{"compound": "rock salt LaP", "space_group": "Fm3̄m", "system": "at 6 GPa", "experiment": "LaP (Fm-3m) at ambient pressure: volume = 27.34 Å³/atom (diffraction)", "method": "LDA", "average volume per atom [Å³/atom]": 24.7}
{"compound": "TiTaCN", "space_group": "P4/mmm", "method": "PBEsol", "average volume per atom [Å³/atom]": 10.2}
{"compound": "InAl₂As₂Sb", "space_group": "I4̄m2", "method": "rSCAN", "average volume per atom [Å³/atom]": 26.7}
{"compound": "BeZnSeTe", "space_group": "R3m", "method": "PET-OMAD-S (machine-learned potential)", "average volume per atom [Å³/atom]": 22.2}
{"compound": "fcc Cu", "experiment": "volume = 11.81 Å³/atom (diffraction)", "method": "r2SCAN", "average volume per atom [Å³/atom]": 11.4}
{"compound": "zinc-blende AlAs", "space_group": "F-43m", "system": "-1.6% biaxial strain in the (110) plane", "experiment": "unstrained AlAs (F-43m): volume = 22.67 Å³/atom (diffraction)", "method": "PBEsol", "average volume per atom [Å³/atom]": 22.3}
{"compound": "rutile RhO₂", "method": "PET-MAD-S 1.6 (machine-learned potential)", "average volume per atom [Å³/atom]": 10.4}
{"compound": "Li", "space_group": "Im3̄m", "system": "(111) in-plane biaxial strain of -0.75%", "experiment": "unstrained Li (Im-3m): volume = 21.61 Å³/atom (293 K, diffraction)", "method": "PET-OMat-S (machine-learned potential)", "average volume per atom [Å³/atom]": 19.9}
{"compound": "ZB InP", "system": "(001) in-plane biaxial strain of -0.5%", "experiment": "unstrained InP (F-43m): volume = 25.27 Å³/atom (diffraction)", "method": "PBEsol", "average volume per atom [Å³/atom]": 25.3}
{"compound": "zinc-blende GaAs", "space_group": "F-43m", "system": "+1.5% uniaxial strain along [001]", "experiment": "unstrained GaAs (F-43m): volume = 22.59 Å³/atom (diffraction)", "method": "GFN1-xTB (tight binding)", "average volume per atom [Å³/atom]": 24.2}
{"compound": "hexagonal VB₂", "system": "at 10 GPa", "experiment": "VB2 (P6/mmm) at ambient pressure: volume = 7.82 Å³/atom (diffraction)", "method": "PET-OMAD-S (machine-learned potential)", "average volume per atom [Å³/atom]": 7.4}
{"compound": "tetragonal YC2", "space_group": "I4/mmm", "system": "-2% uniaxial strain along [001]", "experiment": "unstrained YC2 (I4/mmm): volume = 13.95 Å³/atom (diffraction)", "method": "PBEsol", "average volume per atom [Å³/atom]": 13.2}
{"compound": "SrGaSiH", "space_group": "P3m1", "experiment": "volume = 19.00 Å³/atom (diffraction)", "method": "PBE+D3(BJ)", "average volume per atom [Å³/atom]": 18.4}
{"compound": "luzonite-type In₀.₂₅Ga₀.₇₅P", "space_group": "P4̄3m", "method": "GFN1-xTB (tight binding)", "average volume per atom [Å³/atom]": 23.1}
{"compound": "PbTiO₃", "space_group": "P4mm", "system": "at 8 GPa", "experiment": "PbTiO3 (P4mm) at ambient pressure: volume = 12.67 Å³/atom (158 K, diffraction)", "method": "PBEsol", "average volume per atom [Å³/atom]": 11.7}
{"compound": "Mg₃Al₅", "space_group": "Amm2", "method": "PBE", "average volume per atom [Å³/atom]": 18.6}
{"compound": "rutile-type SiO₂", "experiment": "volume = 7.76 Å³/atom (diffraction)", "method": "LDA", "average volume per atom [Å³/atom]": 7.7}
{"compound": "GaB₃As₄", "space_group": "P4̄3m", "method": "PBEsol", "average volume per atom [Å³/atom]": 15.8}
{"compound": "SrPbW₂O₈", "space_group": "I4̄", "method": "LDA", "average volume per atom [Å³/atom]": 13.9}
{"compound": "NbMoN2", "space_group": "Imm2", "method": "PBE", "average volume per atom [Å³/atom]": 10.5}
{"compound": "AlB2-type HfB2", "space_group": "P6/mmm", "system": "at 5 GPa", "experiment": "HfB2 (P6/mmm) at ambient pressure: volume = 9.90 Å³/atom (diffraction)", "method": "PBE", "average volume per atom [Å³/atom]": 9.8}
{"compound": "Mo", "space_group": "Im3̄m", "experiment": "volume = 15.57 Å³/atom (diffraction)", "method": "vdW-DF-C09", "average volume per atom [Å³/atom]": 15.5}
{"compound": "LaAgPb₂", "space_group": "P4/nmm", "method": "LDA", "average volume per atom [Å³/atom]": 25.8}
{"compound": "InTe", "space_group": "Fm-3m", "system": "at 8 GPa", "experiment": "InTe (Fm-3m) at ambient pressure: volume = 29.22 Å³/atom (diffraction)", "method": "r2SCAN", "average volume per atom [Å³/atom]": 26.6}